{"compound": "KLiTa2O6", "space_group": "R3", "method": "HSE06@PBE", "calculated widest band gap in the vicinity of the Fermi level [eV]": 4.787, "calculated highest occupied to lowest unoccupied eigenvalue gap [eV]": 4.787}
{"compound": "Ga8S3Se5", "space_group": "Cm", "system": "neutral sulfur self-interstitial, supercell of 32 atoms", "method": "PBE0@PBE", "calculated widest band gap in the vicinity of the Fermi level [eV]": 2.321, "calculated highest occupied to lowest unoccupied eigenvalue gap [eV]": 2.321}
{"compound": "MgTe2Zn", "space_group": "R3m", "system": "aluminum-on-zinc substitution (site 1 of 2), 1 out of 8", "method": "DFT-r2SCAN", "calculated widest band gap in the vicinity of the Fermi level [eV]": 1.769, "calculated highest occupied to lowest unoccupied eigenvalue gap [eV]": 0.000}
{"compound": "aluminum niobate", "space_group": "I-4m2", "method": "AM05", "calculated widest band gap in the vicinity of the Fermi level [eV]": 1.660, "calculated highest occupied to lowest unoccupied eigenvalue gap [eV]": 1.660}
{"compound": "schafarzikite-type zinc antimonite", "system": "neutral oxygen vacancy defect (next to 2 Sb and 1 Zn), supercell of 28 atoms", "method": "PBE0@PBE", "calculated widest band gap in the vicinity of the Fermi level [eV]": 2.605, "calculated highest occupied to lowest unoccupied eigenvalue gap [eV]": 2.605}
{"compound": "BiBr2Cd2O4Y", "space_group": "Pm", "system": "sulfur-on-bromine substitution (2-fold site), 25% S-doped", "method": "PBE0@PBE", "calculated widest band gap in the vicinity of the Fermi level [eV]": 2.797, "calculated highest occupied to lowest unoccupied eigenvalue gap [eV]": 1.405, "total magnetic moment per cell [μ_B]": 1, "largest local magnetic moment (spin contribution) [μ_B]": 0.293}
{"compound": "GeN4Si2", "space_group": "Imma", "system": "neutral silicon vacancy defect (4-fold site), supercell of 28 atoms", "method": "DFT-PBE", "calculated widest band gap in the vicinity of the Fermi level [eV]": 1.522, "calculated highest occupied to lowest unoccupied eigenvalue gap [eV]": 0.000}
{"compound": "Pb2STe", "space_group": "R-3m", "system": "neutral oxygen interstitial, supercell of 28 atoms", "method": "HSE06@PBE", "calculated widest band gap in the vicinity of the Fermi level [eV]": 0.940, "calculated highest occupied to lowest unoccupied eigenvalue gap [eV]": 0.940}
{"compound": "Al2AsSb", "space_group": "R3m", "method": "DFT-PBE", "calculated widest band gap in the vicinity of the Fermi level [eV]": 0.361, "calculated highest occupied to lowest unoccupied eigenvalue gap [eV]": 0.361}
{"compound": "ZnTe", "space_group": "F-43m", "system": "neutral H interstitial, 32-atom cell", "method": "DFT-HSE06", "calculated widest band gap in the vicinity of the Fermi level [eV]": 2.093, "calculated highest occupied to lowest unoccupied eigenvalue gap [eV]": 0.082, "total magnetic moment per cell [μ_B]": 1, "largest local magnetic moment (spin contribution) [μ_B]": 0.117, "experiment": "undoped ZnTe (F-43m): band gap = 2.26 eV"}
{"compound": "Pd2TeSe3", "space_group": "P21", "system": "neutral Pd vacancy (next to 4 Se), 24-atom cell", "method": "DFT-PBE", "calculated widest band gap in the vicinity of the Fermi level [eV]": 0.247, "calculated highest occupied to lowest unoccupied eigenvalue gap [eV]": 0.000}
{"compound": "L-antimony(III) oxyfluoride", "method": "HSE06@PBE", "calculated widest band gap in the vicinity of the Fermi level [eV]": 4.223, "calculated highest occupied to lowest unoccupied eigenvalue gap [eV]": 4.223}
{"compound": "marcasite FeS2", "space_group": "Pnnm", "method": "DFT-HSE06", "calculated widest band gap in the vicinity of the Fermi level [eV]": 2.310, "calculated highest occupied to lowest unoccupied eigenvalue gap [eV]": 2.310}
{"compound": "ice VIII (water)", "space_group": "I41/amd", "method": "PBE0@PBE", "calculated widest band gap in the vicinity of the Fermi level [eV]": 8.094, "calculated highest occupied to lowest unoccupied eigenvalue gap [eV]": 8.094, "experiment": "H2O (ice, P63/mmc): optical gap = 7.4 eV (ultraviolet absorption edge)"}
{"compound": "Al2SSe", "space_group": "P-6m2", "system": "neutral aluminum vacancy defect (next to 1 Al and 3 S), supercell of 32 atoms", "method": "PBE+D3(BJ)", "remark": "doubtful: the moment doesn't fit the electron count, so bands are partly filled on this k-mesh", "calculated widest band gap in the vicinity of the Fermi level [eV]": 0.667, "calculated highest occupied to lowest unoccupied eigenvalue gap [eV]": 0.000}
{"compound": "CdMg3O4", "space_group": "Pm-3m", "method": "DFT (LDA)", "calculated widest band gap in the vicinity of the Fermi level [eV]": 1.078, "calculated highest occupied to lowest unoccupied eigenvalue gap [eV]": 1.078}
{"compound": "CuAu-ordered AlGaN2", "system": "silicon-on-nitrogen substitution, 1 out of 16", "method": "PW91", "calculated widest band gap in the vicinity of the Fermi level [eV]": 0.775, "calculated highest occupied to lowest unoccupied eigenvalue gap [eV]": 0.000}
{"compound": "titanium dioxide", "space_group": "P6222", "system": "neutral oxygen self-interstitial, supercell of 27 atoms", "method": "DFT-HSE06", "calculated widest band gap in the vicinity of the Fermi level [eV]": 4.382, "calculated highest occupied to lowest unoccupied eigenvalue gap [eV]": 4.382, "experiment": "undoped TiO2 (anatase, I41/amd): band gap = 3.2 eV"}
{"compound": "Cd2HgSe3", "space_group": "P3m1", "system": "neutral Cd-on-Hg antisite, 24-atom cell", "method": "r2SCAN+D3(BJ)", "calculated widest band gap in the vicinity of the Fermi level [eV]": 0.515, "calculated highest occupied to lowest unoccupied eigenvalue gap [eV]": 0.515}
{"compound": "AlAs6Ga5", "space_group": "R3", "system": "neutral arsenic vacancy defect (site 4 of 4), supercell of 48 atoms", "method": "HSE06+D3(BJ)", "remark": "doubtful: the step to a band edge, which was taken from another method's bands, may not hold here", "calculated widest band gap in the vicinity of the Fermi level [eV]": 1.206, "calculated highest occupied to lowest unoccupied eigenvalue gap [eV]": 0.000}
{"compound": "Al3As3InP", "space_group": "Pm", "method": "DFT-PBEsol", "calculated widest band gap in the vicinity of the Fermi level [eV]": 1.088, "calculated highest occupied to lowest unoccupied eigenvalue gap [eV]": 1.088}
{"compound": "GeO14P4Sn", "space_group": "P1", "method": "DFT-HSE06", "calculated widest band gap in the vicinity of the Fermi level [eV]": 5.839, "calculated highest occupied to lowest unoccupied eigenvalue gap [eV]": 5.839}
{"compound": "Au3K3Sb2", "space_group": "R-3m", "system": "neutral antimony vacancy defect, supercell of 32 atoms", "method": "DFT-HSE06", "calculated widest band gap in the vicinity of the Fermi level [eV]": 0.980, "calculated highest occupied to lowest unoccupied eigenvalue gap [eV]": 0.171, "largest local magnetic moment (spin contribution) [μ_B]": 0.020}
{"compound": "C4SiSn3", "space_group": "P-43m", "method": "DFT-HSE06", "calculated widest band gap in the vicinity of the Fermi level [eV]": 2.388, "calculated highest occupied to lowest unoccupied eigenvalue gap [eV]": 2.388}